Th5Sn4 (P63/mcm): calculated and measured properties

### Volume
| source | value | notes |
|---|---|---|
| measured | 28.83 Å³/atom | diffraction |
| r2SCAN | 29.92 Å³/atom | calculated |
| PBE | 29.86 Å³/atom | calculated |
| r2SCAN+rVV10 | 29.52 Å³/atom | calculated |